C18H12 (C2/c, #15), under 1.5 GPa / SCAN+rVV10 / computed electronic band gap: 2.45 eV; vs experiment: C18H12 (C2/c) at ambient pressure: optical gap 3.3 eV (20 K, transmission EELS)
Sc3O4Br (P4/mmm), on the lattice of Lu3O4Br / HSE06 / computed electronic band gap: 3.57 eV
Ni6Pd2Sn3Sb (Pmm2), +1% uniaxial strain along [001], other dimensions held / optB88-vdW / computed electronic band gap: 0.00 eV
Ca2SbTaO6 (R-3, #148), under 6 GPa / LDA / computed electronic band gap: 1.29 eV
Pd2Co3Pt2Ni (I-4m2), -0.75% biaxial strain in the (100) plane / HSE06 / computed electronic band gap: 0.00 eV
V5Ge (P-62m, #189), with the lattice vectors of Ti5Ge / LDA / computed electronic band gap: 0.00 eV
Al4CO4 (Cmc21, #36), -0.5% strain applied along the [100] axis / r2SCAN / computed electronic band gap: 4.37 eV
Hg3Cd2S4Se (Imm2, #44) / MS-PBEl / computed electronic band gap: 0.19 eV
CsNiRhCl6 (P-31m), +4.5% shear strain between [11-20] and [1-100] / HSE06 / computed electronic band gap: 0.00 eV
C6Cl4S4 (P21/c, #14), +2.4% strain along the [001] axis, no transverse cell relaxation / HSE06+D3(BJ) / computed electronic band gap: 2.03 eV
InHO (P-1, #2) / HSE06+D3(BJ) / computed electronic band gap: 1.08 eV
AlNi6Mg5 (Immm, #71) / mBEEF / computed electronic band gap: 0.00 eV
CdAl5 (Pmma, #51) / rev-vdW-DF2 / computed electronic band gap: 0.00 eV
KRhF6 (R-3), +1% biaxial strain in the (10-10) plane / LDA / computed electronic band gap: 0.00 eV
hanawaltite (Hg7O3Cl2), -2% (001) biaxial strain / HSE06 / computed electronic band gap: 1.96 eV
CsGeSb (P63mc, #186), with the lattice vectors of CsSnSb / PBEsol+D3(BJ) (remark: doubtful: the gap is so narrow that the bands may be crossed or inverted) / computed electronic band gap: 0.10 eV
Hg2Cd2MgTe5 (Imm2, #44) / evGW0@r2SCAN / computed electronic band gap: 1.09 eV
O (P42/mnm, #136), under 3 GPa / LDA (remark: doubtful: the gap is so narrow that the bands may be crossed or inverted) / computed electronic band gap: 0.10 eV
SnHf2O (Cc, #9) / HSE06 / computed electronic band gap: 0.00 eV
Ru2BaSiP (I4mm, #107) / r2SCAN-L / computed electronic band gap: 0.00 eV
MoHgBa2O6 (Fm-3m, #225) / vdW-DF3-opt1 / computed electronic band gap: 1.93 eV
Ni2BC (Pm, #6) / PBEsol+DMFT / computed electronic band gap: 0.00 eV
Ir3UB2 (P6/mmm, #191), +1.5% strain applied along the [0001] axis / HSE06 / computed electronic band gap: 0.00 eV; vs experiment: unstrained Ir3UB2 (phase not stated): band gap 0 eV (a metal, no gap)
CoAsO4 (C2/m, #12) / r2SCAN / computed electronic band gap: 1.83 eV